Computed values

As measured, MgNb2O6 (Pbcn) has an optical gap of 4.2 eV (single crystal, 15 K, optical absorption edge). HSE06 hybrid DFT predicts that trigonal magnesium niobate in P3 has a theoretical E$_{g}$^dir of 4.93 eV and a theoretical band gap including spin-orbit coupling of 4.85 eV. Experiment gives Na2MoO4 (Fd-3m) an optical gap of 4.57 eV (absorption edge from [F(R)hv]^2 plot, UV-Vis diffuse reflectance). HSE06 hybrid DFT predicts that cubic sodium molybdate in Fd$\bar{3}$m has a theoretical E$_{g}$^dir of 6.00 eV and a theoretical band gap including spin-orbit coupling of 5.98 eV. HSE06 hybrid DFT predicts that monoclinic LuYO$_{2}$(O$_{2}$) in Cm has a theoretical E$_{g}$^dir of 5.93 eV and a theoretical band gap including spin-orbit coupling of 5.82 eV. Experiment gives AgCrSe2 (R3m) a band gap of 0.5 eV (ordered layered phase, single crystal, optical conductivity from reflectivity). Experiment gives AgCrSe2 (R3m) a smallest direct gap of 0.84 eV (film, 100 nm, optical absorption edge). HSE06 hybrid DFT predicts that rhombohedral silver chromium diselenide in R3m has a theoretical E$_{g}$^dir of 1.69 eV and a theoretical band gap including spin-orbit coupling of 0.78 eV.